K2NaSbS3 in Cc
functional: DFT-r2SCAN
atomic volume: 28.1 Å³/atom

Ag2AuCl4 in Cmmm
functional: r2SCAN+rVV10
atomic volume: 22.6 Å³/atom

CuGeO3 in Pnma
functional: DFT-r2SCAN
atomic volume: 10.7 Å³/atom
experimental value: CuGeO3 (Pmma): volume 11.98 Å³/atom (diffraction)

Mg2HgF6 in P-31m
functional: DFT-HSE06
atomic volume: 12.9 Å³/atom

Cs₁₄Cu₁₁O₁₃ in C2
functional: DFT-r2SCAN
atomic volume: 26.8 Å³/atom

Ag₃Ti₂F₁₄ in P-1
functional: r2SCAN+U
atomic volume: 19.5 Å³/atom

(SBrF₂)(AsF₆) in P2₁
functional: r2SCAN+D4
atomic volume: 16.3 Å³/atom

PrSF in P4/nmm
functional: DFT-r2SCAN
atomic volume: 18.4 Å³/atom
experimental value: volume 18.13 Å³/atom (diffraction)

BaPtP in P2₁3
functional: DFT-PBE
atomic volume: 23.9 Å³/atom

NaYRuH₆ in F-43m
functional: DFT-r2SCAN
atomic volume: 9.5 Å³/atom

CeOsZn₁₁ in C2/m
functional: DFT-PBE
atomic volume: 16.1 Å³/atom

TmScS₃ in R32
functional: DFT-r2SCAN
atomic volume: 22.7 Å³/atom

KAuS₂ in P4/mbm
functional: r2SCAN+rVV10
atomic volume: 24.0 Å³/atom

Na₃LiO₂ in Ibam
functional: DFT-r2SCAN
atomic volume: 13.3 Å³/atom

CuMo₃Se₄ in P-1
functional: r2SCAN+rVV10
atomic volume: 19.2 Å³/atom

AgTaS₃ in Cmcm
functional: r2SCAN+rVV10
atomic volume: 18.4 Å³/atom
experimental value: volume 18.39 Å³/atom (diffraction)

Ba₇Ir₆O₁₉ in C2/m
functional: DFT-r2SCAN
atomic volume: 14.5 Å³/atom
experimental value: volume 14.58 Å³/atom (diffraction)

BaAgIn in P-6m2
functional: DFT-r2SCAN
atomic volume: 32.2 Å³/atom

CeVO₄ in P3₁21
functional: DFT-r2SCAN
atomic volume: 17.3 Å³/atom
experimental value: CeVO4 (I41/amd): volume 14.62 Å³/atom (diffraction)

Na₄Pd₇As₆ in Im-3m
functional: DFT-r2SCAN
atomic volume: 17.3 Å³/atom

KPb₂O₄ in P2/m
functional: DFT-r2SCAN
atomic volume: 18.9 Å³/atom

hexagonal Na3P in P63/mmc
functional: HSEsol
atomic volume: 22.7 Å³/atom
experimental value: volume 23.32 Å³/atom (165 K, diffraction)

AgBI₄ in Cc
functional: DFT-r2SCAN
atomic volume: 39.0 Å³/atom

Li2Pb2O5 in P21/m
functional: DFT-r2SCAN
atomic volume: 13.3 Å³/atom

BiTe in Fm-3m
functional: DFT-PBE
atomic volume: 34.4 Å³/atom
experimental value: volume 33.85 Å³/atom (diffraction)

Tl5Se2Br in I4/mcm
functional: HSE06+D3
atomic volume: 28.9 Å³/atom

LiHS·H₂O in Cmc2₁
functional: optB86b-vdW
atomic volume: 12.0 Å³/atom

La₃Si₂B₁₂ in Cmmm
functional: DFT-r2SCAN
atomic volume: 12.1 Å³/atom

K2ThCl6 in I4/mmm
functional: r2SCAN+rVV10
atomic volume: 33.0 Å³/atom

CsTlY₂Se₄ in P2/m
functional: r2SCAN+rVV10
atomic volume: 30.4 Å³/atom

CaMnGe in Amm2
functional: DFT-r2SCAN
atomic volume: 21.1 Å³/atom
experimental value: CaMnGe (P4/nmm): volume 21.68 Å³/atom (diffraction)

ZrPd2Zn in Fm-3m
functional: DFT-r2SCAN
atomic volume: 16.3 Å³/atom